DFT results

| compound | symmetry | system | measured | functional | remark | result |
|---|---|---|---|---|---|---|
| HgPCl | Cm | on the lattice of HgPBr | - | PBE+D3(BJ) | - | average DOS within approximately ±0.2 eV of the Fermi level 0.096 states/eV per atom |
| tin(IV) nitride | I-43d | - | Sn3N4 (γ, spinel, Fd-3m): bulk modulus = 149 GPa (equation of state) | MACE-MPA-0 (machine-learned potential) | - | bulk modulus B 111 GPa |
| Bi2FeAlO6 | R3 | - | - | MACE-MPA-0+D3(BJ) (machine-learned potential) | - | single-crystal elastic constant C44 50.28 GPa; Voigt-Reuss-Hill Poisson ratio ν_VRH 0.285; isotropic aggregate VP 4.718 km/s; speed of sound (shear waves, polycrystal) 2.585 km/s; Debye temperature from elastic constants 375.0 K |
| 3C-carborundum | F-43m | (111) biaxial strain, ε = +3% | unstrained SiC (F-43m): volume = 10.35 Å³/atom (diffraction) | GFN1-xTB (tight binding) | - | volume 12 Å^3/atom |
| alpha-caesium lead iodide | - | - | - | B3LYP | - | computed E_gap 2.4 eV |
| WMoS2Se2 | P-6m2 | +1.2% biaxial strain in the (0001) plane | - | MACE-MPA-0+D3(BJ) (machine-learned potential) | - | volume 20 Å^3/atom |
| In2GaAl3As6 | Cm | +1% biaxial strain in the (010) plane | - | SevenNet-l3i5 (machine-learned potential) | - | volume 26 Å^3/atom |
| Sc2TiAlO6 | P4/mmm | - | - | MACE-MPA-0 (machine-learned potential) | - | volume 11 Å^3/atom |
| Sr2TiSnO6 | I4/m | - | - | HSE06 hybrid DFT | doubtful: the step to a band edge, which was taken from another method's bands, may not hold here | computed Eg^dir 4.712 eV |
| CoAgAl2 | P4/mmm | - | - | DFT (PBEsol) | - | isotropic aggregate VP 5.695 km/s; speed of sound (shear waves, polycrystal) 3.012 km/s; Debye temperature from elastic constants 419.8 K |
| Pb2HfTiO6 | P4mm | - | - | DFT (PBEsol) | - | density 9.215 g cm⁻³; mean nearest-neighbor separation 2.045 angstrom; cell length a 5.630 angstrom; c-axis length 4.188 angstrom |
| Pt3Pd5 | Cmm2 | (001) biaxial strain, ε = -1% | - | EAM (force field) | - | E(ε) − E(0) 3.003 meV atom⁻¹; average of the two in-plane principal stresses (tension taken as positive) -3.269 GPa |
| dinickel silicide | P6_3/mmc | lattice parameters set to Ni2Ge values | - | DFT (PBEsol) | - | average DOS within approximately ±0.2 eV of the Fermi level 0.603 states/eV per atom; highest spin magnetic moment among all atomic sites 0.000 μB |
| Sc2BiAlO6 | P-6m2 | - | - | SCAN | - | harmonic average of the effective mass of holes over crystal directions 0.871 m₀ |
| Bi5SbAs6 | Cm | on the lattice of Sn5SbAs6 | - | DFT (PBEsol) | - | computed E_gap 0.0 eV |
| PdPtI4 | Pc | - | - | HSE06 hybrid DFT | - | computed E_gap 1.5 eV |